Calculated properties

At the PBEsol level, V3NbRu2 [P4/mmm] shows a mean atomic volume of 13.8 Å3/atom. At the PET-MAD-S 1.6+D3(BJ) (machine-learned potential) level, AgNCO [P2₁/m, #11] shows a mean atomic volume of 14.0 Å3/atom. When it is measured, the volume is 14.89 Å³/atom (diffraction). At the PBEsol level, AlBiO₃ [C2/m, #12] shows a mean atomic volume of 12.1 Å3/atom. According to HSE06, La2NiO2 [I4/mmm] has a mean atomic volume of 20.5 Å3/atom. According to LDA, RbLi2BiBr3Cl3 [P1] (+0.5% biaxial strain in the (100) plane) has a mean atomic volume of 29.7 Å3/atom. According to r2SCAN, SrSiO₃ [Pm-3m, #221] (P = 15 GPa) has a mean atomic volume of 9.2 Å3/atom. When SrSiO3 (C2/c) at ambient pressure is measured, the volume is 14.87 Å³/atom (293 K, diffraction). According to PBEsol, MgHgZn₃S₅ [R3m, #160] has a mean atomic volume of 21.0 Å3/atom. At the LDA level, Cd₃S₂Se [Imm2, #44] shows a mean atomic volume of 24.8 Å3/atom. At the HISS level, NbRh5 [Cmmm] (-2.4% biaxial strain in the (001) plane) shows a mean atomic volume of 13.5 Å3/atom. According to PBEsol, spinel Mg₂SiO₄ ((001) plane strained biaxially by -1.2%) has a mean atomic volume of 9.3 Å3/atom. As measured, unstrained Mg2SiO4 (Fd-3m) has a volume of 9.36 Å³/atom (diffraction). At the PBEsol level, Ti₃Mo₂Cu [P4/mmm, #123] shows a mean atomic volume of 14.9 Å3/atom. According to vdW-DF3-opt1, W₄Ni₃ [P6/mmm, #191] has a mean atomic volume of 13.4 Å3/atom.